Calculated properties

| crystal | space group | case | theory | remark | result | measured |
|---|---|---|---|---|---|---|
| Pd4In3Sn3 | #156 | - | r2SCAN meta-GGA | doubtful | DOS within ~0.2 eV of EF 0.340 states/eV per atom | - |
| PbGe11 | #21 | - | DFT (PBEsol) | - | calculated E_gap 0.00 eV | - |
| InAl2P3 | C2/m | at 1.5 GPa | DFT-LDA | doubtful | me* 0.22 m₀ | - |
| Ag2CuRu2 | #139 | - | HISS | - | calculated E_gap 0.00 eV | - |
| Sr2Ir | I4/mcm | - | DFT (PBEsol) | - | bulk modulus B 45 GPa | - |
| SbSe | Imm2 | -3% biaxial strain in the (010) plane | r2SCAN+D3(BJ) | - | largest Sb–ligand distance in the first coordination shell 2.988 Å; lattice strain perpendicular to the (010) planes 0.659 % | - |
| alpha-PbO2-type magnesium hydride | - | uniaxial strain ε = -0.8% along [010] | vdW-DF-cx | - | calculated E_gap 3.72 eV | - |
| HfZrTi2Se8 | - | freestanding sheet | N12-SX | - | electron affinity 5.02 eV | - |
| orthorhombic barium disilicide | - | ε_biax = +3.6% in the (100) plane | GW (G0W0@r2SCAN) | - | calculated minimum direct energy gap 1.517 eV | BaSi2 (Pnma): smallest direct gap = 1.39 eV (film, 500 nm, 295 K, direct absorption edge from photocurrent spectrum) |
| LaLu5IrSe2 | #38 | - | r2SCAN meta-GGA | - | formation enthalpy -0.94 eV atom⁻¹ | - |
| Ba4Ti3O10 | #139 | using the Ba4Ge3O10 cell parameters | HSE06 hybrid DFT | - | calculated minimum direct energy gap 3.384 eV | - |
| CrZn3 | #139 | opposite spins on successive (110) layers | MS0 | doubtful: it includes the strain energy of another functional's geometry | energy relative to the FM-initialized state 22.18 meV per Cr atom | - |